We ran HISS on a neutral vacant O site (site 7 of 8) in Mg₇ZnO₈ (space group Cm) (32-atom cell) and found that its calculated widest band gap in the vicinity of the Fermi level is 2.535 eV and its calculated HOMO-LUMO energy gap ΔEHL is 2.535 eV.
We ran BEEF-vdW on ZrTiPt2Si2 (space group P-4m2) and found that its calculated widest band gap in the vicinity of the Fermi level is 0.942 eV and its calculated HOMO-LUMO energy gap ΔEHL is 0.942 eV.
When Sn substituting for Al in AgAlSiO4 (space group I-4) (1 in 5) is calculated with r2SCAN, the calculated widest band gap in the vicinity of the Fermi level is 1.596 eV and the calculated HOMO-LUMO energy gap ΔEHL is 0.000 eV.
We ran HISS on a sheet of ZrTiI4 (remark: doubtful: the cells may be in different spin or electronic states, so their differences needn't come from the stated change) and found that its calculated widest band gap in the vicinity of the Fermi level is 0.517 eV.
As measured, Ca3GeO (Imma) has a band gap of 0.8 eV (powder, diffuse reflectance). We ran r2SCAN on cubic antiperovskite Ca₃GeO and found that its calculated widest band gap in the vicinity of the Fermi level is 0.241 eV and its calculated HOMO-LUMO energy gap ΔEHL is 0.241 eV.
When Fr2YInI6 (space group Fm-3m) is calculated with OFR2, the calculated widest band gap in the vicinity of the Fermi level is 2.578 eV and the calculated HOMO-LUMO energy gap ΔEHL is 2.578 eV.
When P substituting for Te (site 1 of 4) in Ge4STe3 (space group Cm) (1 in 12) is calculated with EV93, the calculated widest band gap in the vicinity of the Fermi level is 0.223 eV and the calculated HOMO-LUMO energy gap ΔEHL is 0.000 eV.
We ran r2SCAN-L on W4S7Te (space group Pm) and found that its calculated widest band gap in the vicinity of the Fermi level is 0.889 eV and its calculated HOMO-LUMO energy gap ΔEHL is 0.889 eV.
When Sr₃Sn₂O₇ (space group Cmcm) is calculated with DD-PBE0, the calculated widest band gap in the vicinity of the Fermi level is 4.982 eV and the calculated HOMO-LUMO energy gap ΔEHL is 4.982 eV.
When Sr2CaWN4 (space group Pmn21) is calculated with HSE06, the calculated widest band gap in the vicinity of the Fermi level is 3.122 eV and the calculated HOMO-LUMO energy gap ΔEHL is 3.122 eV.
As measured, undoped NiMoO4 (P2/c) has a band gap of 1.7 eV (polycrystal, 295 K, optical reflectance edge). We ran M06-SX on Be at the Ni position in wolframite-type nickel(II) molybdate (1 in 4) (remark: not the ground state) and found that its calculated widest band gap in the vicinity of the Fermi level is 3.885 eV, its calculated HOMO-LUMO energy gap ΔEHL is 3.885 eV, its total spin moment per cell is 6 Bohr magnetons and its maximum local spin moment is 1.763 Bohr magnetons.
We ran DD-RSH-CAM on Se at the S position (site 3 of 4) in LiMoS₂ (space group P1̄) (1 in 24) and found that its calculated widest band gap in the vicinity of the Fermi level is 1.599 eV and its calculated HOMO-LUMO energy gap ΔEHL is 1.599 eV.